With GGA-PBE, we obtain for the (11-20) surface of TaNbN2 (P-6m2) (6.0 Å film) an average DOS within approximately ±0.2 eV of the Fermi level of 0.609 states/eV per atom. With GGA-PBEsol, we obtain for a film, in (110) orientation, of AgCuAl2 (thickness of about 8 Å, with substitution of the outermost Ag by Ni) (remark: doubtful) an average DOS within approximately ±0.2 eV of the Fermi level of 0.374 states/eV per atom. Calculations on a nanosheet of WHfSe4 (Cm, #8) (2-layer) with rev-vdW-DF2 yield an average DOS within approximately ±0.2 eV of the Fermi level of 0.540 states/eV per atom. With GGA-PBEsol, we obtain for the (110) surface of NbW4 (I4/mmm) (9.0 Å film) an average DOS within approximately ±0.2 eV of the Fermi level of 0.699 states/eV per atom. Calculations on the (100) face of BaMgSi (P4/nmm, #129) (9.2 Å thin film) with GGA-PBEsol yield an average DOS within approximately ±0.2 eV of the Fermi level of 0.274 states/eV per atom. Calculations on the (101) surface of MnSn2 (I4/mcm) (8.2 Å film) with DFT-LDA yield an average DOS within approximately ±0.2 eV of the Fermi level of 0.708 states/eV per atom, a spin polarization ratio near the Fermi energy of -15.84 % and a largest single-site spin moment (m_max) of 2.499 μ_B. Calculations on BaCr2As2 (I4/mmm) with GGA-PBEsol (remark: not the ground state) yield an average DOS within approximately ±0.2 eV of the Fermi level of 0.784 states/eV per atom, a spin polarization ratio near the Fermi energy of -15.47 % and a largest single-site spin moment (m_max) of 2.000 μ_B. As measured, it has an ordered moment of 1.88 μB (ThCr2Si2 type tetragonal, for Cr, 2 K, powder neutron diffraction). With GGA-PBEsol, we obtain for the (110) face of ordered Hf0.5Zr0.5N (P4/mmm, #123) (6.8 Å thin film) an average DOS within approximately ±0.2 eV of the Fermi level of 0.351 states/eV per atom. With DFT-LDA, we obtain for the (11-20) face of Ca2N (R-3m, #166) (8.9 Å thin film) an average DOS within approximately ±0.2 eV of the Fermi level of 0.348 states/eV per atom. Calculations on a film, in (010) orientation, of Zr3RuW2Si3 (~12 Å slab cut parallel to {10-10} of the hexagonal parent structure, with Pt occupying the outermost Si sites) with r²SCAN yield an average DOS within approximately ±0.2 eV of the Fermi level of 0.644 states/eV per atom. Calculations on the (010) face of ordered Zr0.5Ti0.5Si2 (Amm2, #38) (7.2 Å thin film) with GGA-PBEsol yield an average DOS within approximately ±0.2 eV of the Fermi level of 0.640 states/eV per atom. With GGA-PBEsol, we obtain for the (110) surface of CoNiGeSi (Pmc21) (8.4 Å film) an average DOS within approximately ±0.2 eV of the Fermi level of 0.565 states/eV per atom. Calculations on the (001) face of rocksalt HfN (Fm-3m, #225) (11.3 Å thin film) with GGA-PBEsol yield an average DOS within approximately ±0.2 eV of the Fermi level of 0.316 states/eV per atom. Calculations on the (100) face of ordered Zr0.2Ti0.8N (C2/m, #12) (17.5 Å thin film) with BLYP yield an average DOS within approximately ±0.2 eV of the Fermi level of 0.401 states/eV per atom. Calculations on CuBi2 (I4/mcm, #140) with DFT-LDA yield an average DOS within approximately ±0.2 eV of the Fermi level of 0.516 states/eV per atom. With DFT-LDA, we obtain for rock-salt LaTe (Fm-3m) an average DOS within approximately ±0.2 eV of the Fermi level of 0.592 states/eV per atom and a Fermi velocity averaged over the Fermi surface of 8.095 10⁵ m/s.